Computed values

r²SCAN run on K2HfI6 (P-3m1, #164) finished: volume = 44.7 Å³/atom
r²SCAN run on Cs4SnF6 (Cm, #8) finished: electronic permittivity by r2SCAN = 2.47
optB86b-vdW run on Li(NH3)I (Cmc2_1, #36) finished: step in the vacuum level across a free layer = 0.00 eV
GGA-PBE run on Li2BaMg2 (I4/mmm, #139) finished: net magnetic moment = 0.00 μB/atom
r²SCAN run on CeCoCu (Pnma, #62) finished: density = 8.50 g/cm³, cohesive energy = 4.33 eV/atom, states at Fermi level = 0.75 per eV per atom
r2SCAN+U fit to orders, mean field run on CdCoTc2O6 (R3, #146), transition: Curie finished: mean-field Curie temperature by the fit to orders = 721 K
r2SCAN+rVV10 run on Cs2AuBi (P-3m1, #164) finished: volume = 47.0 Å³/atom
r2SCAN+U run on NaCo2F6 (C2) (remark: the magnetic order is undecided) finished: net magnetic moment = 0.00 μB/atom
r²SCAN run on cubic MoC (Fm-3m, #225) finished: formation energy = 0.16 eV/atom; vs experimental value: MoC (phase not stated): formation enthalpy -0.04336 eV/atom (298 K)
r²SCAN run on BaThF6 (Cm, #8) finished: net magnetic moment = 0.00 μB/atom
GGA-PBEsol run on NbV4C4 (I4/m) finished: net magnetic moment = 0.00 μB/atom
r²SCAN run on Ta2Be2B2H (P-6m2) finished: shear modulus = 207 GPa, Young's modulus = 485 GPa
r²SCAN run on CaSnF6 (Fm-3m) finished: net magnetic moment = 0.00 μB/atom
r²SCAN run on beta′-NbRu finished: density = 10.21 g/cm³, energy above competing phases = 80 meV/atom, cohesive energy = 6.59 eV/atom, states at Fermi level = 1.12 per eV per atom
r2SCAN+rVV10 run on HfMoI7 (C2/m, #12) finished: formation energy = -0.73 eV/atom
r²SCAN run on Ba3Ir4Hg4 (I-43m, #217) finished: formation energy = -0.26 eV/atom
GGA-PBE run on LaRhSb (Pnma, #62) finished: density = 8.50 g/cm³, energy above competing phases = -45 meV/atom, cohesive energy = 5.20 eV/atom, states at Fermi level = 0.84 per eV per atom
GGA-PBE run on CuFeF6 (R-3, #148) finished: net magnetic moment = 0.38 μB/atom
GGA-PBE run on K3Cr4S8 (R-3m, #166) finished: largest atomic moment = 2.83 μB, magnetisation = 0.41 T, size of the spin polarisation at Fermi level = 100 %, lead of parallel spins over the best other order = 41 meV per magnetic atom
r²SCAN run on HfFeGe (P-62m, #189) finished: density = 10.90 g/cm³, cohesive energy = 5.51 eV/atom, states at Fermi level = 0.35 per eV per atom
r²SCAN run on U3Cu4P4N2 (I4/mmm, #139) (remark: the magnetic order is undecided) finished: largest atomic moment = 2.23 μB, magnetisation = 0.28 T, size of the spin polarisation at Fermi level = 55 %, lead of parallel spins over the best other order = 1 meV per magnetic atom
r²SCAN run on BaUSb2N (P4/nmm) (remark: the magnetic order is undecided) finished: net magnetic moment = 0.25 μB/atom
HSE run on LiNbO3-type MgSnO3 finished: formation energy = -2.13 eV/atom
a Pourbaix diagram (r2SCAN+D4, with tabulated energies of ions and oxides) run on orthorhombic BiSbSe3 (Pnma, #62) finished: largest share of its atoms other than O and H that dissolve or leave as gas at pH 7 from −0.7 to 0.7 V = 80 %, volume of the solids with oxygen that it turns into where it is least stable at pH 7 from −0.7 to 0.7 V, over its own = 0.0, largest driving force to decompose in water at pH 7 from −0.7 to 0.7 V = 1.01 eV per atom